First-principles data

SrTiO₃ [Pnma], at the lattice parameters of CaTiO₃ | PBEsol | maximum zone-centre phonon frequency ω_max of the modelled cell 900.4 1/cm
CsRb₃Br₃I [Amm2] | WC (remark: doubtful) | hole effective mass (harmonic mean over directions) 1.772 m₀
Al2Ga2S5Se [C2] | HSE06 | average distance from the Al site to its 6 nearest neighbors 2.437 Å
Rb₂AgAuTe₂ [P6̄m2] | N12 | elastic modulus C44 9.76 GPa | ν (Hill average) 0.270 | vL (polycrystal) 2.751 km s⁻¹ | isotropic aggregate VS 1.545 km s⁻¹ | Debye temperature from elastic wave velocities 157.7 K
HgMoO₄ [C2/c], uniaxial [100] strain of +1.6% | r2SCAN | b-axis length 6.049 Å | length of lattice vector c 5.123 Å | theoretical density 7.267 g cm⁻³ | average distance from each atom to its closest neighbor 1.850 Å | minimum first-shell coordination distance d_min of O 1.723 Å | largest O–ligand distance in the first coordination shell 2.406 Å; vs experimental value: HgMoO4 (C2/c): a = 11.282, b = 6.055, c = 5.154 Å (structure determination, on the paper's own axes)
Ba₃SrAsSe₂I [Pm] | B3LYP | G_VRH 18.53 GPa | Hill-averaged Young's modulus 46.15 GPa | maximum zone-centre phonon frequency ω_max of the modelled cell 144.2 1/cm | enthalpy of mixing ΔH_mix from the P2/m end members Ba₄AsSe₂I and Sr₄AsSe₂I 11.09 meV per atom | ν (Hill average) 0.245 | vL (polycrystal) 3.471 km s⁻¹
Ca₂Cu₂PAs [P6̄m2] | PET-OMAD-S (machine-learned potential) (remark: without LO-TO splitting) | highest phonon wavenumber at q = 0 (without LO–TO splitting) 266 1/cm
zinc-blende CdSe [F-43m], -3% uniaxial strain along [111] | SevenNet-0 (machine-learned potential) | energy difference ΔE with respect to the unstrained lattice 3.942 meV per atom | σ_uniaxial (tensile > 0) -1.355 GPa
Ge₃Se [Cmcm] | HSEsol | mean atomic volume 19.7 Å3/atom
BaNbBiO₆ [P312] | HSE06 (remark: without LO-TO splitting) | highest phonon wavenumber at q = 0 (without LO–TO splitting) 710 1/cm
AlClBrI [P2₁/m] | HSE06+D3 (remark: without LO-TO splitting) | highest phonon wavenumber at q = 0 (without LO–TO splitting) 557 1/cm
CsLiMgTe₂ [I4̄m2] | GW (G0W0 from HSE06) | calculated band-gap energy 4.09 eV
NaO₂Cl [C2/c], +1% strain along the [001] axis, no transverse cell relaxation | HSE06 | calculated band-gap energy 4.29 eV
Ga₅PAs₄ [I4̄m2] | HSE06 | calculated band-gap energy 1.55 eV; vs experimental value: Ga5PAs4 (alloy, F-43m): band gap 1.62 eV (300 K)
BaIr₂BP [I4mm] | SevenNet-l3i5 (machine-learned potential) | elastic modulus C44 28.57 GPa | ν (Hill average) 0.326 | vL (polycrystal) 4.388 km s⁻¹ | isotropic aggregate VS 2.232 km s⁻¹ | Debye temperature from elastic wave velocities 279.0 K
TiNbAlC [P6₃mc] | HSE06 (remark: doubtful: it includes the strain energy of another functional's geometry) | heat of formation -0.79 eV atom⁻¹